r²SCAN gives Au3Cu3Sn2 (P-6m2) (+2% biaxial strain in the (0001) plane, other dimensions held) a theoretical band gap of 0.0 eV.

PBEsol predicts that TiNbRu2 (P4/mmm, no. 123) has a V/N of 15 Å³/atom.

PBE predicts that Al2CS (R3m, no. 160) (under uniaxial strain of +1% in the [1-100] direction, other dimensions fixed) has a frequency of the lowest Γ-point optical mode (negative values denote imaginary frequencies) of 146.9 cm⁻¹.

PET-OMat-S (machine-learned potential) predicts that PtFe3SiS2 (R-3m, no. 166) (remark: doubtful: it relaxed to a cell whose proportions differ from the given one's by over 8%) has an elastic tensor component C44 of 74.23 GPa.

LDA gives face-centered cubic molybdenum a V/N of 15 Å³/atom. As measured, Mo (Im-3m) has a volume of 15.57 Å³/atom (diffraction).

PBEsol predicts that wurtzite zinc oxide (P63mc, no. 186) ((0001) in-plane biaxial strain of +3%) has a unit cell dimension a of 3.328 Å, a c of 5.043 Å, a D_calc of 5.586 g/cc, an average distance from each atom to its closest neighbor of 1.992 Å, a smallest first-neighbour distance of oxygen of 1.992 Å and a first-shell O bond distance (max.) of 1.996 Å. Measurements on unstrained ZnO (P63mc) find a density of 5.61 g/cm³ (theoretical density). Measurements on unstrained ZnO (wurtzite, P63mc) find a = 3.249, c = 5.207 Å (300 K).

PBEsol gives ZnTe (F-43m) a theoretical band gap of 1.2 eV. Experimentally, it has a band gap of 2.26 eV (cubic, 300 K).

PET-OMAD-S (machine-learned potential) gives Zn3In2Si3N8 (Pm, no. 6) a bulk modulus B_0 of 167 GPa.